Computed values

- 1T-GeS₂ in P3̄m1, NSP calculation: r2SCAN+rVV10 volume per atom 19.8 Å³ per atom; vs observed: GeS2 (I-42d): volume 22.88 Å³/atom (diffraction)
- Hg₄PoTe₃ in I4̄2m: r2SCAN+rVV10 volume per atom 35.5 Å³ per atom
- CaGa₂WTe₆ in P1̄: r²SCAN volume per atom 34.1 Å³ per atom
- YRu₃P₄ in P6̄m2: r2SCAN+rVV10 volume per atom 14.9 Å³ per atom
- Mg₂Pd₃Ti₂O₁₂ in C2/m: r2SCAN+U volume per atom 11.9 Å³ per atom
- SrSn₂ in R3̄m: r2SCAN+rVV10 volume per atom 33.2 Å³ per atom
- CaNiAu₅As₃ in Pmn2₁: r²SCAN volume per atom 18.8 Å³ per atom
- UReO6 in Pc: r2SCAN+rVV10 volume per atom 15.8 Å³ per atom
- Sr₃Nb₄O₁₂ in Im3̄: r²SCAN volume per atom 13.4 Å³ per atom
- BeGeW₂Te₆ in P1: r2SCAN+rVV10 volume per atom 26.1 Å³ per atom
- CoIn₂AlO₆ in Amm2: r²SCAN volume per atom 11.2 Å³ per atom
- La₅CuTi₃O₁₅ in P3c1: r2SCAN+U volume per atom 12.2 Å³ per atom
- BaV₃NS₄ in P2₁: HSE volume per atom 21.0 Å³ per atom
- Mg5Rh(CN2)6 in C2/m: r²SCAN volume per atom 10.9 Å³ per atom
- CsV₃Se₃ in P2₁/m: r2SCAN+D4 volume per atom 25.2 Å³ per atom
- Ni₃Pt in P6₃/mmc: r²SCAN volume per atom 11.9 Å³ per atom